Calculated properties

compound & symmetry & case & method & remark & result & observed \\
\hline
NiAs-type AlAs & P6₃/mmc, No. 194 & sodium dopant on an aluminum site, doped with 6.25% sodium & OFR2 & - & density of states within about 0.4 eV of the Fermi level 0.338 states/eV per atom & - \\
Zr₃PdPt₃As₄ & Cm, No. 8 & - & AM05 & doubtful: it includes the strain energy of another functional's geometry & energy of formation -0.74 eV/atom & - \\
CdHfBi & Fmmm, No. 69 & - & DFT (PBEsol) & - & volume 24.0 Å³/atom & - \\
NaNiSO4F & C2/c & neutral Na vacancy, 32-atom cell, from the pure elements & DFT (PBEsol) & not the ground state & defect formation energy 3.86 eV & - \\
Pt₃AuZn₄ & P4/mmm, No. 123 & (110) face, 4.0 Å thick film & HISS & doubtful: it includes the strain energy of another functional's geometry & surface energy 1.58 J/m2 & - \\
La₂Ru₂Al & Immm, No. 71 & (100) face, 8.0 Å thick film & r2SCAN meta-GGA & - & work function 3.10 eV & - \\
In₂GaP₂As & I4̄m2, No. 119 & - & r2SCAN meta-GGA & - & volume 24.7 Å³/atom & - \\
YPd₉In₂ & P4/mmm, No. 123 & - & HSE06 hybrid DFT & - & density of states within about 0.4 eV of the Fermi level 0.446 states/eV per atom & - \\
Ti₄Fe₅Al & P4/mmm, No. 123 & (110) face, 4.1 Å thick film & PBEsol+DMFT & - & largest lasting moment of a d shell in the paramagnet 1.091 μB; largest instantaneous moment of a d shell 2.038 μB; mass enhancement of the quasiparticles 1.921 & - \\
TaW₂B₄ & Immm, No. 71 & (100) face, 7.7 Å thick film & rev-vdW-DF2 & - & work function 4.88 eV & - \\
Zn₂TaN₃ & Cmc2₁, No. 36 & (100) face, 9.7 Å thick film & DFT (PBEsol) & - & electron affinity 3.61 eV & - \\
Si5C3 & I-42m & - & BEEF-vdW & - & volume 12.6 Å³/atom & - \\
Nb₂Sn₃S₆Se₄ & P1, No. 1 & indium dopant on a tin site (next to 4 S and 2 Se), 1 out of 6 & HSE06+D3(BJ) & doubtful: it includes the strain energy of another functional's geometry & substitution energy -0.01 eV & - \\
Nb₃MnSe₆ & P6₃22, No. 182 & sulfur dopant on a selenium site, 1 out of 24 & r2SCAN meta-GGA & - & density of states within about 0.4 eV of the Fermi level 0.379 states/eV per atom; spin polarisation near the Fermi level 40.39 %; net spin moment of the cell 17.33 μB; largest spin moment on one atom 4.328 μB & - \\
BaPdIn & P6̄2m, No. 189 & - & r2SCAN+D3(BJ) & - & density of states within about 0.2 eV of the Fermi level 0.613 states/eV per atom & - \\
Mg₂YPd₄Al & R3̄m, No. 166 & (112̄0) face, 4.5 Å thick film & r2SCAN+D3(BJ) & - & work function 3.57 eV & - \\
Tl₂PtCl₆ & Fm3̄m, No. 225 & - & PET-OMat-S (machine-learned potential) & - & volume 28.5 Å³/atom & volume 25.79 Å³/atom (diffraction) \\
Ag₃ZnAl₆ & P3̄m1, No. 164 & - & r2SCAN meta-GGA & - & lowest optical phonon at the zone centre (negative if imaginary) 28.37 cm⁻¹ & - \\
ordered Ba₀.₂₅Ca₀.₇₅RuO₃ & Pm, No. 6 & - & SevenNet-0 (machine-learned potential) & - & shear modulus (Hill average) 49.64 GPa; Young's modulus (Hill average) 134.6 GPa; highest zone-centre vibration of the computed cell 517.4 cm⁻¹; energy of mixing from CaRuO3 and BaRuO3 in the Pnma structure 26.98 meV/atom; Poisson's ratio (Hill average) 0.355; longitudinal speed of sound in a polycrystal 6.186 km/s & - \\
Mg₂MoInO₆ & R3, No. 146 & - & HSE06 hybrid DFT & - & calculated widest gap near the Fermi level 2.002 eV; calculated gap between filled and empty levels 1.407 eV; largest spin moment on one atom 0.832 μB & - \\
L12 TiAl3 & Pm-3m & Cu substituting for Ti, 1 in 8 & r2SCAN+rVV10 & - & substitution energy 1.78 eV & - \\
RuSbP & Pmn2₁, No. 31 & - & SevenNet-0 (machine-learned potential) & without LO-TO splitting & top optical phonon 325 cm-1 & - \\
RbO₈ & P4/mmm, No. 123 & neutral hydrogen interstitial defect, 36-site supercell & rVV10 & - & density of states within about 0.4 eV of the Fermi level 0.500 states/eV per atom & - \\
V₂OF₄ & P1̄, No. 2 & neutral interstitial oxygen, 28-site supercell & r2SCAN+D3(BJ) & - & calculated widest gap near the Fermi level 0.360 eV; calculated gap between filled and empty levels 0.360 eV & - \\
HfRh₃Ge₂ & P6₃/mmc, No. 194 & neutral interstitial rhodium, 36-site supercell & DFT (PBEsol) & - & density of states within about 0.4 eV of the Fermi level 0.401 states/eV per atom & - \\
CoAs₂O₆ & P3̄1m, No. 162 & (101̄1) face, 12.1 Å thick film & r2SCAN meta-GGA & not the ground state & electron affinity 5.14 eV & - \\
MnFe6Ge6 & P6/mmm & - & DFT-LDA & - & density of states within about 0.4 eV of the Fermi level 1.163 states/eV per atom; spin polarisation near the Fermi level -31.59 %; largest spin moment on one atom 1.362 μB & - \\
RuIr₆Ga & P4/mmm, No. 123 & neutral boron interstitial defect, 32-atom supercell, referenced to the pure elements & HSE06 hybrid DFT & doubtful: it includes the strain energy of another functional's geometry & defect formation energy -0.23 eV & - \\
KBiS2 & P-3m1 & (10-10) surface, 7.0 Å film & r2SCAN meta-GGA & - & mean distance to the nearest neighbour 2.725 Å; distance between the film's outermost nuclei 5.528 Å; shortest distance between two atoms 2.539 Å & - \\
Mg2In4Ga & P1 & - & r2SCAN meta-GGA & - & lattice constant a 6.389 Å; lattice constant b 7.083 Å; lattice constant c 7.843 Å & - \\
PdAu₆In₂ & C2/m, No. 12 & (100) face, 8.9 Å thick film & r2SCAN+SOC & - & work function 4.56 eV & - \\
W₂B & I4/mcm, No. 140 & phosphorus dopant on a boron site, 1 out of 8 & r2SCAN meta-GGA & - & lattice constant a 5.605 Å; lattice constant c 4.769 Å; mean distance from the doped site to its 10 nearest neighbours 2.453 Å; change in volume per atom 1.809 % & - \\